Calculated properties

Crystal, Symmetry, experimental value, Theory, Result
tetragonal Pb4Ga4GeS12, P-421c, "volume = 23.43 Å³/atom (293 K, diffraction)", HSE, volume 24.4 Å³/atom
Heusler Pd2HfIn, -, "a = 6.53 Å (L2_1 Heusler, polycrystal, powder XRD)", HSEsol, lattice constant a 6.492 Å
CsCl-type HfRu, -, formation enthalpy = -183.6 kJ/mol (calorimetry), rVV10, formation energy -0.79 eV/atom
rhombohedral NiCO3, R-3c, "a = 4.608, c = 14.805 Å (calcite type)", vdW-DF3-opt2, lattice constant a 4.603 Å; lattice constant c 14.561 Å
cubic MnPd, Pm-3m, "MnPd (P4/mmm): ordered moment = 4.4 μB (for Mn, neutron diffraction)", B3LYP, spin moment of Mn 4.35 μB
cubic HgF2, Fm-3m, formation enthalpy = -418 kJ/mol (298 K), "PET-MAD (a learned potential that was trained on r2SCAN), at its own relaxed structure and not DFT's", formation energy -1.62 eV/atom
cubic CaF2, Fm-3m, a = 5.45 Å, optB88-vdW, lattice constant a 5.456 Å
Ni2Si, Pnma, volume = 10.92 Å³/atom (diffraction), r2SCANh, volume 10.6 Å³/atom
Mo, Im-3m, "bulk modulus = 262 GPa (bcc, single crystal, 300 K, adiabatic)", optB86b-vdW, bulk modulus 270 GPa
2-MnP4, -, volume = 14.61 Å³/atom (diffraction), r2SCAN+D4, volume 14.3 Å³/atom
tetragonal NdTe2, P4/nmm, -, r2SCAN+D4, formation energy -1.49 eV/atom
malayaite (CaSnSiO5), -, -, RPBE, isotropic shear modulus 53.6 GPa; isotropic Young's modulus 136 GPa; isotropic Poisson's ratio 0.272; elastic constant C11 131 GPa; elastic constant C12 61.1 GPa; elastic constant C13 50.5 GPa
monoclinic BiCdO2Cl, P21/m, "volume = 18.65 Å³/atom (293 K, diffraction)", r2SCAN+D4, volume 18.7 Å³/atom
pseudowollastonite-type SrSiO3, -, -, HSEsol, computed band gap 6.42 eV
senarmontite (Sb2O3), -, "formation enthalpy = -715.9 kJ/mol (298 K, Kubaschewski thermochemical tables)", GGA-PBEsol, formation energy -1.32 eV/atom
alpha-Sc, -, volume = 24.81 Å³/atom (diffraction), vdW-DF2, volume 25.0 Å³/atom